First-principles data

Calculations on Pb2TeO5 (space group C2/c) with r²SCAN+rVV10 yield a formation energy of -1.3 eV per atom.
With r2SCAN, we obtain for ZrTa5C3 (space group P31m) a volume of 14 Å³ per atom.
With r2SCAN, we obtain for La2ScBi3Te2 (space group I4/mmm) a net magnetic moment of 0.0 μB per atom.
With r2SCAN, we obtain for disilver oxide (Ag2O) (space group P42/mnm) a net magnetic moment of 0.0 μB per atom.
Calculations on RbKTe2 (space group P63/mmc) with r²SCAN+rVV10 yield a formation energy of -1.0 eV per atom.
With r2SCAN, we obtain for Ca2TlN (space group Cmcm) a phonon-limited resistivity at 300 K along the best direction of 59.66 μΩ cm, a ratio of the highest to the lowest resistivity by direction of 55.78, a phonon-limited resistivity at 77 K by Ziman's formula in r2SCAN of 24.27 μΩ cm, a rise of the phonon-limited resistivity with temperature at 300 K in r2SCAN of 0.342 % per K, a Drude lifetime of the electrons at 300 K in r2SCAN of 4.8 fs and a plasma energy in r2SCAN of 3.11 eV.
Calculations on AsPO4 (space group Cc) with r2SCAN yield a density of 3.59 g/cm³, an energy above competing phases of 22 meV/atom and a cohesive energy of 4.79 eV/atom.
With r2SCAN, we obtain for BaAl2Ge2 (space group I4/mmm) a share of sunlight that a flat surface absorbs of 58 %, a plasmonic quality −ε1/ε2 at 633 nm of 0.00, a reflectance at 633 nm of 42 %, a transmittance of daylight through a film 10 nm thick of 26 % and a contrast of the reflectance between polarisations at 633 nm of 4 points.
Calculations on Sc3SbO7 (space group R-3c) with r2SCAN yield a theoretical least direct gap of 3.44 eV.
With r2SCAN, we obtain for Li2LaTe2 (space group P-3m1) a formation energy of -1.4 eV per atom.
With r2SCAN, we obtain for K3Li2Au (space group P4/nmm) a density of 1.98 g/cm³, a cohesive energy of 1.69 eV/atom and a states at Fermi level of 0.521 per eV per atom.
Calculations on HoAgSb2 (space group P4/nmm) with r²SCAN+rVV10, from the Fermi surface yield a mean plasma frequency of 4.76 eV.
In experiments on Rb2O (Fm-3m), the volume is 25.52 Å³/atom (diffraction). With r²SCAN+rVV10, we obtain for antifluorite rubidium(I) oxide a volume of 25 Å³ per atom.
With r2SCAN, we obtain for YAuAl3 (space group I4mm) a resistivity at 300 K of 18 μΩ cm.
Calculations on LaAuSb2 (space group P4/nmm) with r²SCAN+rVV10 yield a formation energy of -0.7 eV per atom.
With r2SCAN, we obtain for LuYRuPt (space group F-43m) a volume of 20 Å³ per atom.
Calculations on NaBaIrH6 (space group F-43m) with at 0 K, r²SCAN yield a largest clamped Pockels coefficient r of 4.06 pm/V, a largest clamped n³r of 26.3 pm/V and a clamped n³r over the permittivity along the field in the best direction of 2.83 pm/V.
Calculations on Sr2UO5 (space group P21/c) with HSE06 yield a theoretical band gap of 4.1 eV.
Calculations on LiMg2Ni2Sb2 (space group R3m) with r2SCAN yield a phonon-limited resistivity at 300 K along the best direction in r2SCAN of 9.38 μΩ cm, a ratio of the highest to the lowest resistivity by direction in r2SCAN of 1.02, a phonon-limited resistivity at 77 K by Ziman's formula in r2SCAN of 1.41 μΩ cm, a rise of the phonon-limited resistivity with temperature at 300 K in r2SCAN of 0.37 % per K, a Drude lifetime of the electrons at 300 K of 26.4 fs and a plasma energy in r2SCAN of 4.43 eV.
Calculations on Y2RhH2 (space group I4/mmm) with PBEsol yield a formation energy of -0.7 eV per atom.
With r2SCAN, we obtain for ZrGa3 (space group Pm-3m) a resistivity at 300 K of a square wire 8 nm wide in r2SCAN of 23.7 μΩ cm.
With r2SCAN, we obtain for Na5Zr2F13 (space group C2/m) (remark: without LO-TO splitting) a highest zone-center phonon frequency of 575 cm⁻¹.
Calculations on RbAuO2 (space group Cmcm) with HSE06 yield a formation energy of -0.7 eV per atom.
Calculations on NbHS2 (space group R3m) with derived from HSE06 and from r²SCAN's bands fitted to HSE06's (with spin-orbit coupling) yield a theoretical band gap with spin-orbit coupling of 2.29 eV.